{"compound": "Pb2InTe2Br", "space_group": "No. 71", "method": "HSE06 hybrid DFT", "computed least direct gap [eV]": 0.61}
{"compound": "ordered Cd0.75Zn0.25O", "space_group": "No. 31", "lab value": "Cd0.75Zn0.25O (alloy, Fm-3m): optical gap = 2.8 eV", "method": "HSE06 hybrid DFT", "computed least direct gap [eV]": 1.30, "computed band gap with spin-orbit coupling [eV]": 1.29}
{"compound": "YAsO3", "space_group": "No. 62", "method": "HSE06 hybrid DFT", "computed least direct gap [eV]": 4.24, "density [g/cm³]": 5.10, "energy above competing phases [meV/atom]": 85}
{"compound": "Bi4Si3S12", "space_group": "No. 220", "method": "HSE06 hybrid DFT", "computed least direct gap [eV]": 2.54}
{"compound": "LaTaO4", "space_group": "No. 13", "method": "HSE06 hybrid DFT", "computed least direct gap [eV]": 5.83, "density [g/cm³]": 7.72, "energy above competing phases [meV/atom]": -53}
{"compound": "Ba2ZrNbO6", "space_group": "No. 146", "method": "HSE06 hybrid DFT", "computed least direct gap [eV]": 2.21}
{"compound": "MoBO3", "space_group": "No. 167", "method": "r2SCAN meta-GGA", "computed least direct gap [eV]": 1.99}
{"compound": "K3BiCl6", "space_group": "No. 14", "system": "treated as non-magnetic", "method": "HSEsol", "computed least direct gap [eV]": 4.90, "density [g/cm³]": 2.96}
{"compound": "Sr2FeCrO8", "space_group": "No. 2", "method": "HSE06 hybrid DFT", "computed least direct gap [eV]": 3.41}
{"compound": "ZnGa2SnN4", "space_group": "Cmc21", "method": "HSE06 hybrid DFT", "computed least direct gap [eV]": 2.05, "computed band gap with spin-orbit coupling [eV]": 2.05}
{"compound": "Cu2B3N3I2", "space_group": "No. 150", "method": "HSE06 hybrid DFT", "computed least direct gap [eV]": 3.34, "computed band gap with spin-orbit coupling [eV]": 3.07}
{"compound": "BaGeF6", "space_group": "No. 166", "method": "r²SCAN+rVV10", "computed least direct gap [eV]": 7.08}